First-principles data

trigonal WSSe (space group P-3m1, #164), +2% strain applied along the [11-20] axis by PBE+D3(BJ) (remark: doubtful) → electron effective mass 0.53 electron masses
tetragonal magnesium cadmium mercury telluride (Mg2CdHg2Te5) (space group I-4m2, #119) by DFT-LDA → electron effective mass 0.06 electron masses
Pb2TiSnO6 (space group Pmm2), +1.8% shear strain between [010] and [001] by GGA-PBEsol → electron effective mass 0.58 electron masses
monoclinic KLiH2Te2 (space group Pm, #6), +0.8% strain applied along the [001] axis by optB88-vdW → electron effective mass 0.51 electron masses
trigonal Ge3Si5 (space group P3m1, #156) by GGA-PBE (remark: doubtful: the gap is so narrow that the bands may be inverted) → electron effective mass 0.31 electron masses
Ga4AlPAs4 (space group R3m) by GGA-PBEsol → electron effective mass 0.06 electron masses
trigonal GeSi3C4 (space group P3m1, #156), -1.5% strain applied along the [0001] axis by GFN1-xTB (tight binding) → electron effective mass 0.61 electron masses
tetragonal K2Si2O5 (space group I41/a, #88) by GGA-PBEsol → electron effective mass 0.52 electron masses
tetragonal lanthanum aluminum oxide (LaAlO3) (space group I4/mcm, #140), under +3% shear between [110] and [001] by r²SCAN → electron effective mass 0.64 electron masses
monoclinic indium gallium oxide (InGa3O6) (space group Cm, #8), -2% strain applied along the [100] axis by vdW-DF2 → electron effective mass 0.16 electron masses
trigonal lead mercury sulfide (PbHgS2) (space group P3m1, #156) by r²SCAN+rVV10 → electron effective mass 0.21 electron masses
MgCdZn2S4 (space group Amm2), +3.6% biaxial strain in the (010) plane, other dimensions held by GGA-PBEsol → electron effective mass 0.16 electron masses
NiPS3 (space group C2/m), +1% biaxial strain in the (001) plane, other dimensions held by rev-vdW-DF2 (remark: doubtful) → electron effective mass 1.26 electron masses
trigonal indium scandium nitride (InScN2) (space group P3m1, #156) by LAK → electron effective mass 0.23 electron masses
orthorhombic indium aluminum oxide (InAlO3) (space group Imma, #74) by GGA-PBEsol → electron effective mass 0.28 electron masses
orthorhombic barium zirconium titanium oxide (Ba2ZrTiO6) (space group Amm2, #38), under uniaxial strain of +1% in the [100] direction, other dimensions fixed by GGA-PBE → electron effective mass 0.76 electron masses
TlGaSSe (space group P3m1) by PBE+D3(BJ) (remark: doubtful: the gap is so narrow that the bands may be inverted) → electron effective mass 0.07 electron masses
CaMgAsI (space group Pmm2) by GGA-PBEsol → electron effective mass 0.20 electron masses
In2Ga2Se3Te (space group P3m1) by PBE+D3(BJ) (remark: doubtful: the gap is so narrow that the bands may be inverted) → electron effective mass 0.06 electron masses
hexagonal Ca2H3NO6 (space group P-62m, #189) by TASK → electron effective mass 2.57 electron masses
rhombohedral Al4C3 (space group R-3m, #166), +1.2% strain applied along the [1-100] axis by revPBE+D3(BJ) (remark: doubtful) → electron effective mass 0.33 electron masses
monoclinic Ge4SSeTe2 (space group Pm, #6) by rSCAN → electron effective mass 0.22 electron masses
cubic potassium yttrium hafnium oxide (KYHf2O6) (space group Fm-3m, #225) by r²SCAN → electron effective mass 0.56 electron masses
wurtzite ZnS (space group P63mc, #186), -3% strain applied along the [1-100] axis by GLLB-SC → electron effective mass 0.20 electron masses; vs measured: unstrained ZnS (P63mc): electron mass = 0.28 m_e (experimental value quoted from Madelung's 1992 compilation)